[r2SCAN+rVV10] SrSb2 (space group P2_1/m, No. 11): volume = 31.8 Å³/atom
[r2SCAN] FeCo3 (space group Fm-3m): volume = 11.2 Å³/atom
[r2SCAN] Ca3PdP2 (space group Pnma, No. 62): volume = 22.6 Å³/atom
[r2SCAN] Y15Au16In (space group Fm-3m, No. 225), spin-paired calculation: volume = 22.9 Å³/atom
[r2SCAN+rVV10] CsScS2 (space group R-3m, No. 166): volume = 25.5 Å³/atom
[r2SCAN] TlMg8Sb7F40 (space group P1, No. 1), spin-paired calculation: volume = 13.6 Å³/atom
[r2SCAN] Mg2PdGa3 (space group Cm, No. 8): volume = 17.6 Å³/atom
[r2SCAN] YMg2O3 (space group Immm, No. 71): volume = 11.3 Å³/atom
[r2SCAN] NeY3Ni19B10 (space group C2/m, No. 12), spin-paired calculation: volume = 10.1 Å³/atom
[r2SCAN+rVV10] Mg4CdS5 (space group P3m1, No. 156): volume = 23.0 Å³/atom
[r2SCAN] γ-Ni31Si12: volume = 10.7 Å³/atom [experiment: volume 11.01 Å³/atom (diffraction)]
[r2SCAN] ZrPd2Si2 (space group I4/mmm, No. 139): volume = 15.8 Å³/atom